Calculated properties

- MnHf2Si2 in C2/m: DFT (r2SCAN) atomic volume 16.1 A^3/atom
- W2InAgO8 in P2/c: DFT (r2SCAN) atomic volume 12.6 A^3/atom; vs experiment: volume 12.95 Å³/atom (diffraction)
- CuLiCl4 in P21/c: r2SCAN+rVV10 atomic volume 20.3 A^3/atom
- Al4ZnCa3O10 in Pca21: DFT (r2SCAN) atomic volume 12.7 A^3/atom
- Tl2Te5O13 in P-1: r2SCAN+rVV10 atomic volume 14.9 A^3/atom
- SnSr6O8 in Fm-3m: DFT (r2SCAN) atomic volume 17.4 A^3/atom
- mayenite electride (Al7Ca6O16): DFT (r2SCAN) atomic volume 14.9 A^3/atom; vs experiment: volume 14.79 Å³/atom (diffraction)
- Hf15Cr16Si16 in Cm, no spin: DFT (r2SCAN) atomic volume 15.2 A^3/atom
- Pt2LaSrP2 in P-6m2: DFT (r2SCAN) atomic volume 21.6 A^3/atom
- TaZrN in P4/nmm: DFT (r2SCAN) atomic volume 14.2 A^3/atom
- ThGe in Fm-3m: DFT (r2SCAN) atomic volume 28.3 A^3/atom; vs experiment: volume 27.45 Å³/atom (diffraction)
- IrNi2Nb in Cmcm: DFT (r2SCAN) atomic volume 13.1 A^3/atom